Computed values

orthorhombic LiAs (lithium monoarsenide) [P212121]
functional: r²SCAN
volume: 19 Å³/atom
experiment: LiAs (P21/c): volume 18.01 Å³/atom (diffraction)

cubic NaB6 [Pm-3m]
functional: PBEsol
logarithmic mean energy of the phonons that couple: 68.5 meV
product of λ and the phonons' mean square energy: 1607 meV²

monoclinic Mo2Sb3BO12 [C2/c]
functional: r2SCAN with independent particles and HSE06's gap, at 589 nm
birefringence at 589 nm, if that lies below the direct gap: 0.205
refractive index at 589 nm, if that lies below the direct gap: 2.38

hexagonal ReNaN2 [P63/mmc]
functional: r²SCAN
calculated band gap: 0.2 eV